1. Mo2VReTe8 in Imm2, -2% biaxial strain in the (010) plane: r2SCAN+rVV10 directional harmonic mean hole mass ⟨1/mh*⟩⁻¹ 1.583 mₑ, strain energy Es 10.21 meV atom⁻¹, mean in-plane normal stress in the tension-positive convention -3.248 GPa
2. triclinic tetrathiafulvalene (C6H4S4), at p = 1 GPa: r2SCAN+D3(BJ) longest C bond length in the first coordination shell 1.352 Å, relative volume variation -6.655 %
3. C5H7N11O6 in P-1: HSE06+D3(BJ) volume per atom 10.2 Å³ per atom [experiment: volume 9.97 Å³/atom (150 K, diffraction)]
4. hexagonal W2MoTe6 in P-6m2: PBE0-1/3 theoretical band-gap energy 2.32 eV
5. GdHgGa in P63/mmc: PET-OMat-S (machine-learned potential) volume per atom 23.2 Å³ per atom
6. tetragonal NbCrMo6 in P4/mmm: DFT (r2SCAN) reflectance (589 nm) 64.44 %, RI at 589 nm 4.096, imaginary part of the refractive index at 589 nm 4.484, RI at 193 nm 0.936, imaginary part of the refractive index at 193 nm 3.158
7. triclinic C3S8 in P-1, at p = 3 GPa: r2SCAN+D3(BJ) lowest optical-branch frequency at the BZ center (negative for an imaginary mode) 54.12 cm-1
8. monoclinic VSn3Se8 in P2/m: v2-sregTM theoretical band-gap energy 0.00 eV
9. orthorhombic ordered RhAl1.5In1.5 in Pmc2_1, at p = 2 GPa: v2-sregTM D(E) averaged from about 0.4 eV below to about 0.4 eV above EF 0.355 states/eV per atom
10. tetragonal Ti3Co4Al in P4/mmm: MS0 volume per atom 12.9 Å³ per atom
11. Y6ScGaN8 in P2/m, -1.5% biaxial strain in the (001) plane: DFT (r2SCAN) directional harmonic mean hole mass ⟨1/mh*⟩⁻¹ 0.416 mₑ, strain energy Es 8.048 meV atom⁻¹, mean in-plane normal stress in the tension-positive convention -6.221 GPa
12. PtIn3 in I4/mmm: hybrid DFT (HSE06) D(E) averaged from about 0.2 eV below to about 0.2 eV above EF 0.357 states/eV per atom, average band velocity magnitude at EF 11.33 10⁵ m/s
13. BeLi2SiTe4 in I-42m: mBEEF volume per atom 27.0 Å³ per atom
14. cubic Fe7Ni in Fm-3m: DFT (r2SCAN) (remark: not the ground state) net magnetization 2.55 Bohr magnetons per atom
15. Mg2MoInO6 in R3: hybrid DFT (HSE06) theoretical band-gap energy 0.00 eV
16. ZnAl2S2TeSe in P1, on the lattice of ZnGa2S2TeSe: PBEsol+D3(BJ) directional harmonic mean hole mass ⟨1/mh*⟩⁻¹ 1.002 mₑ
17. tetragonal MgLa2CoC in P4/mmm: DFT (PBEsol) (remark: without LO-TO splitting) top zone-centre optical mode 710 cm-1
18. tetragonal Sr2Mg5Si3 in P4mm: DFT (PBEsol) E_f -0.29 eV per atom
19. orthorhombic TiVCu in Cmmm: DFT (PBEsol) volume per atom 13.5 Å³ per atom
20. tetragonal ScPb2TaO6 in I4/m: mTASK theoretical min. direct gap 3.944 eV
21. rhombohedral Pb2ScBiO6 in R-3: DFT (PBEsol) (remark: doubtful) directional harmonic mean hole mass ⟨1/mh*⟩⁻¹ 1.452 mₑ
22. cubic PdPt3Al8 in Pm-3m: DFT (r2SCAN) E_f -0.90 eV per atom
23. tetragonal Pt4CoAl5 in P4/mmm, [001], [100] shear strain component = +4.5%: DFT (r2SCAN) net magnetization 0.09 Bohr magnetons per atom
24. orthorhombic Sc2MnRh3 in Cmmm: PBEsol+DMFT largest persistent d-electron local moment in the paramagnet 3.941 μ_B, highest instantaneous on-site magnetic moment of the d electrons 4.044 μ_B
25. trigonal TlZnSbBr6 in P312: vdW-DF3-opt2 E_f -0.95 eV per atom
26. tetragonal Fe4Pt5Ni in P4/mmm, at p = 1.5 GPa: DFT (r2SCAN) D(E) averaged from about 0.2 eV below to about 0.2 eV above EF 0.767 states/eV per atom, spin polarisation in the vicinity of the Fermi level -62.06 %, largest local spin magnetic moment μ_spin 3.248 μ_B
27. MnNiS2O8 in P-3m1: DFT (r2SCAN) incompressibility 106 GPa
28. Cs2AgBiBr6 double perovskite: DFT (PBEsol) directional harmonic mean hole mass ⟨1/mh*⟩⁻¹ 0.347 mₑ
29. trigonal CsLiZrF6 in P312: PET-MAD-S 1.6 (machine-learned potential) E_f -3.69 eV per atom
30. orthorhombic RbAuSe in Cmcm: DFT (PBEsol) static k value 8.8
31. monoclinic Sc4AlSiNO8 in P2_1/c, constrained to the Y4AlSiNO8 lattice: hybrid DFT (HSE06) theoretical band-gap energy 5.06 eV
32. C8H8N2O2 in C2/c, at 1.5 GPa: r2SCAN+D3(BJ) theoretical min. direct gap 2.760 eV